Compound, Symmetry, System, observed, Theory, Remark, Result
thortveitite (scandium disilicate), C2/m, 6 GPa, "Sc2Si2O7 (C2/m) at ambient pressure: thermal conductivity 9.3 W/(m K) (polycrystal, 295 K, steady-state thermoreflectance)", DFT-r2SCAN, -, minimum optical phonon frequency ω_min at the Γ point (imaginary modes negative) 138.4 cm^-1; Tr(κL)/3 at room temperature 10.07 W/(m K); average lattice thermal conductivity of the isotopically pure crystal at room temperature 10.09 W/(m K)
orthorhombic CsBrF2, Pnnm, (010) in-plane biaxial strain of +1.5%, -, evGW0@r2SCAN, -, calculated band gap 8.2 eV
tetragonal ordered LaRuSi0.75Ge0.25, I4mm, -, -, PET-MAD-S 1.6 (machine-learned potential), -, mean atomic volume 22 Å3/atom
tetragonal RbK2TaSe4, I-42m, -, -, N12, -, ΔHf -1.0 eV atom⁻¹
ZrCr2SiC4, P3m1, on the lattice of TiCr2SiC4, -, AM05, -, calculated band gap 0.0 eV
tetragonal Ni2AuGa, P4/mmm, (001) in-plane biaxial strain of +2.4%, -, DFT-r2SCAN, -, DOS near EF (about ±0.2 eV) 0.371 states/eV per atom; average vF 2.757 10⁵ m/s; strain energy Es 7.322 meV/atom; average in-plane stress (tensile positive) 3.598 GPa
hexagonal Ta3Ti2CN4, P-6m2, -, -, vdW-DF2, -, DOS near EF (about ±0.2 eV) 0.519 states/eV per atom; spin polarization P close to the Fermi level 9.60 %; maximum local spin moment 0.217 Bohr magnetons
triclinic InBr2Cl, P1, -, -, r2SCAN+D3(BJ), without LO-TO splitting, highest-frequency Γ mode without LO–TO splitting 258 cm^-1